Within PBE, Na<sub>3</sub>VAs<sub>2</sub>Cl<sub>2</sub> [Fmm2] (at 0.5 GPa) is found to have a m<sub>h</sub>* (harmonic average over directions) of 0.417 m_e.

Within PBE, Sr<sub>3</sub>Ti<sub>2</sub>SnO<sub>9</sub> [P4/mmm] (+2.4% uniaxial strain along [100], other dimensions held) is found to have a theoretical E<sub>gap</sub> of 1.7 eV.

MoReS<sub>2</sub>Se<sub>2</sub> [P3m1] was studied in PBE+D3(BJ), where its ΔH<sub>f</sub> equals -0.5 eV/atom.

rock-salt ZrN [Fm-3m] was studied in PBE, where its lattice parameter a equals 4.584 Å, its density ρ equals 7.257 g/cm3 and its mean nearest-neighbour distance equals 2.292 Å. Experiment gives ZrN (Fm-3m) a = 4.567 Å (NaCl type) and a density of 7.3 g/cm³ (rocksalt, X-ray density).

PbMgSe<sub>2</sub> [P3m1] (at 2 GPa) was studied in r²SCAN, where its m<sub>h</sub>* (harmonic average over directions) equals 0.526 m_e.

Within PBE, KNiP<sub>3</sub>O<sub>9</sub> [R3] (-1.5% biaxial strain in the (11-20) plane) is found to have a unit cell dimension c of 6.979 Å, a density ρ of 2.671 g/cm3, a mean nearest-neighbour distance of 1.652 Å, a shortest P–neighbor distance in the first coordination shell of 1.499 Å, a longest P bond length in the first coordination shell of 1.637 Å and an ε<sub>⊥</sub> (normal to the (11-20) plane) of 0.724 %. Experiment gives unstrained KNiP3O9 (R3) a = 10.076, c = 6.962 Å (diffraction).

Li<sub>2</sub>TaNbO<sub>6</sub> [R3] was studied in PBE, where its ΔH<sub>f</sub> equals -2.8 eV/atom.

Ti2Pt2SSe7 [P3m1] was studied in optB86b-vdW, where its density of states within about 0.4 eV of the Fermi energy equals 0.338 states/eV per atom.

w-indium nitride (+1.6% biaxial strain in the (0001) plane, other dimensions held) was studied in LDA, where its mean nearest-neighbour distance equals 2.158 Å, its shortest N–neighbor distance in the first coordination shell equals 2.158 Å and its longest N bond length in the first coordination shell equals 2.160 Å.

Within LDA, LiZn [Fd-3m] is found to have a ΔH<sub>f</sub> of -0.2 eV/atom.

CrCo<sub>3</sub>Si<sub>4</sub> [R3] was studied in r²SCAN, where its density of states within about 0.2 eV of the Fermi energy equals 0.407 states/eV per atom, its spin polarisation in the vicinity of the Fermi level equals -40.42 % and its largest atomic spin magnetic moment equals 1.072 μ_B.

Within GW (G0W0 from PBE), ScBN2 [Pmn21] is found to have a theoretical lowest direct bandgap of 1.823 eV.

Within MACE-MPA-0 (machine-learned potential), SnSi11 [Cm] is found to have a shear modulus (VRH average) of 48.16 GPa and an aggregate Young's modulus Y (VRH) of 121.6 GPa.

Within mBJ, In<sub>2</sub>Al<sub>8</sub>P<sub>5</sub>Sb<sub>5</sub> [Cm] is found to have a m<sub>h</sub>* (harmonic average over directions) of 0.374 m_e.

Within PBEsol, a two-dimensional crystal of MoSSe (-2% biaxial strain in its plane) is found to have a valence band maximum below the vacuum level of 5.5 eV.

Within PBEsol, PtCoNiSi6 [P3m1] (at 4.5 GPa) is found to have a lattice parameter a of 3.806 Å, a unit cell dimension c of 9.607 Å, a density ρ of 6.630 g/cm3, a mean nearest-neighbour distance of 2.291 Å and a mean distance between the platinum site and the 8 closest atoms of 2.449 Å.

Within PBEsol, SnMoO5 [Pmn21] is found to have a cell volume per atom of 14 Å³/atom.

tungsten diphosphide [Pa-3] was studied in PBEsol (remark: doubtful: it includes the strain energy of another functional's geometry), where its ΔH<sub>f</sub> equals 0.4 eV/atom.

zinc metasilicate [C2/m] was studied in MACE-MPA-0+D3(BJ) (machine-learned potential), where its ΔH<sub>f</sub> equals -2.2 eV/atom. When ZnSiO3 (phase not stated) is measured, the formation enthalpy is -1260 kJ/mol, or -2.612 eV/atom (298 K).

Within MS2, spinel magnesium scandium sulfide (started as I41/amd) is found to have a theoretical E<sub>gap</sub> of 2.1 eV. Experiment gives MgSc2S4 (Fd-3m) a band gap of 3.0 eV (powder, 300 K, optical).

CdCuCl<sub>4</sub> [I-4] was studied in PBE, where its theoretical E<sub>gap</sub> equals 0.5 eV.

Al<sub>2</sub>B<sub>3</sub>N<sub>5</sub> [C2] (-1.5% biaxial strain in the (001) plane) was studied in PET-OMAD-S (machine-learned potential), where its cell volume per atom equals 7 Å³/atom.

alpha-quartz silica [P3<sub>2</sub>21] (+0.8% biaxial strain in the (0001) plane) was studied in r²SCAN, where its theoretical lowest direct bandgap equals 6.834 eV. Measurements on unstrained SiO2 (P42/mnm) find an optical gap of 8.75 eV (single crystal, 290 K, optical absorption threshold).

Al<sub>3</sub>GaO<sub>6</sub> [R3] was studied in GLLB-SC, where its theoretical lowest direct bandgap equals 7.323 eV. Experimentally, Al3GaO6 (alloy, R-3c) has a band gap of 7.88 eV (film, XPS energy-loss onset).

NiCuIn<sub>3</sub> [P3m1] (-0.5% uniaxial strain along [1-100]) was studied in LDA, where its density of states within about 0.2 eV of the Fermi energy equals 0.234 states/eV per atom.

Within PET-OMat-S (machine-learned potential), CSi<sub>5</sub>N<sub>8</sub> [I-4] (-0.5% uniaxial strain along [001]) is found to have a cell volume per atom of 9 Å³/atom.

Within LDA, La<sub>2</sub>FeTiS<sub>6</sub> [Fm-3m] is found to have a cell volume per atom of 18 Å³/atom.

Within MACE-MPA-0+D3(BJ) (machine-learned potential), InScZnO<sub>4</sub> [R3m] is found to have a bulk elastic modulus of 139 GPa.

Within PET-OMat-S (machine-learned potential), Ti3C2 [R3m] (+3% biaxial strain in the (0001) plane, other dimensions held) is found to have an elastic strain energy of 28.72 meV/atom and an avg. in-plane stress (+ = tension) of 11.92 GPa.

TiN [Fm-3m] (on the lattice of ZrN) was studied in PBE, where its density of states within about 0.2 eV of the Fermi energy equals 0.603 states/eV per atom and its average v<sub>F</sub> equals 5.335 10⁵ m/s.

Hf2WMo3N6 [P3m1] was studied in r²SCAN, where its cell volume per atom equals 11 Å³/atom.

Within PBE, germanium dioxide [I4<sub>1</sub>/amd] is found to have a cell volume per atom of 11 Å³/atom. When GeO2 (P42/mnm) is measured, the volume is 9.22 Å³/atom (diffraction).